Simulation summary

formula; space group; system; theory; remark; result; experiment
Al₂Ge; P3̄m1; -; rVV10; without LO-TO splitting; highest Γ-point phonon frequency 208 cm^-1; -
GeAs₂Te₄; R3̄m; -3.6% strain along the [11̄00] axis, no transverse cell relaxation; DFT (LDA); doubtful: the gap is so narrow that the bands may be crossed or inverted; calculated band gap 0.07 eV; -
SnO2; C2/m; -; r²SCAN50; -; calculated band gap 6.53 eV; SnO2 (phase not stated): band gap 3.5 eV (before swift heavy ion irradiation)
Ag₂GeS₃; Cmc2₁; -; DFT (r2SCAN); -; V/N 22.4 A^3/atom; volume 22.06 Å³/atom (diffraction)
KNaNb2O6; Pm; -; DD-PBE0; -; calculated band gap 3.73 eV; -
Cd₂Be₂SeTe₃; Fmm2; -; DFT (r2SCAN); -; "crystallographic density Dx 5.435 g/cm3; ⟨dNN⟩ 2.466 Å; a-axis length 8.309 Å; b lattice parameter 8.383 Å; cell length c 12.36 Å; mean Be-site bond distance (CN = 4) 2.453 Å"; -
ScFe₂WN; P4/mmm; -; hybrid DFT (HSE06); -; "density of states within about 0.4 eV of the Fermi energy 0.359 states/eV per atom; spin polarization near EF -9.57 %; maximum site-projected spin moment 2.828 μB"; -
rock-salt ScS; Fm-3m; +2.4% uniaxial strain along [110]; DFT (LDA); -; lowest ω_opt(Γ) (< 0 if imaginary) 329.4 cm^-1; -
IrS2; P42/mnm; -; PET-MAD-S 1.6 (machine-learned potential); -; V/N 17.6 A^3/atom; IrS2 (Pnma): volume 16.54 Å³/atom (diffraction)
B₅N₂P₂As; I4̄m2; P = 7.5 GPa; B3PW91; -; calculated band gap 1.52 eV; -
layered hexagonal MoMgN₂; -; (112̄0) in-plane biaxial strain of +2.4%, no out-of-plane cell relaxation; DFT (PBEsol); -; "strain energy Es 20.30 meV/atom; mean in-plane stress (negative in compression) 13.68 GPa"; -
AgPdY₂; P4/mmm; (110) biaxial strain, ε = +1%; r²SCAN+SOC; doubtful; average electron speed at the Fermi level 5.157 10⁵ m/s; -
MgZnO2; P4/mmm; +1.5% uniaxial strain along [110]; BEEF-vdW; -; calculated direct band gap 2.539 eV; MgZnO2 (alloy, P63mc): band gap 4.5 eV (film)
Ti₂PbO₅; Pmmn; P = 3 GPa; DFT (PBEsol); -; V/N 11.7 A^3/atom; -
PdMn₂Ge; P4/mmm; -; PET-OMat-S (machine-learned potential); -; V/N 13.9 A^3/atom; -
Ga₄P₃N; Cm; -; DFT (r2SCAN); -; compression modulus 99 GPa; -
W2NbC2Si; Amm2; -; DFT (r2SCAN); -; "density of states within about 0.2 eV of the Fermi energy 0.406 states/eV per atom; isotropically averaged Drude plasma energy 3.336 eV; orientation-averaged ρλ product 17.49 10⁻¹⁶ Ω m²"; -
HgBeS₂; Cm; (001) biaxial strain, ε = +0.75%; DFT (r2SCAN); -; "strain energy Es 0.740 meV/atom; mean in-plane stress (negative in compression) 0.802 GPa"; -
Ta₄As₅P₃; P1; -; MACE-MPA-0 (machine-learned potential); -; compression modulus 151 GPa; -
InCdZnPN₄; Pc; -; WC; -; conduction-band effective mass 0.22 mₑ; -
CuCs₅O₂Te; P4/mmm; P = 0.5 GPa; DFT (r2SCAN); -; volume change -2.379 %; -
NbAg₃S₂Te₂; Cmm2; -; DFT (PBEsol); -; "hole effective mass (harmonic mean over directions) 0.459 mₑ; G_VRH 14.03 GPa; modulus of elasticity (Hill average) 36.08 GPa; max. Γ phonon freq. (computed cell) 388.5 cm^-1; Poisson's ratio (Voigt–Reuss–Hill average) 0.286; polycrystalline longitudinal elastic wave velocity vl 2.947 km s⁻¹"; -
BaHSCl; P6₃mc; -; DFT (r2SCAN); -; calculated direct band gap 4.092 eV; -
NbTiCN; R3̄m; -; PET-OMAD-S (machine-learned potential); -; "G_VRH 162.5 GPa; modulus of elasticity (Hill average) 406.1 GPa; c11 468.0 GPa; c12 154.1 GPa; c13 182.7 GPa; c33 457.4 GPa"; NbTiCN (alloy, Fm-3m): Young's modulus 460 GPa (sound velocity)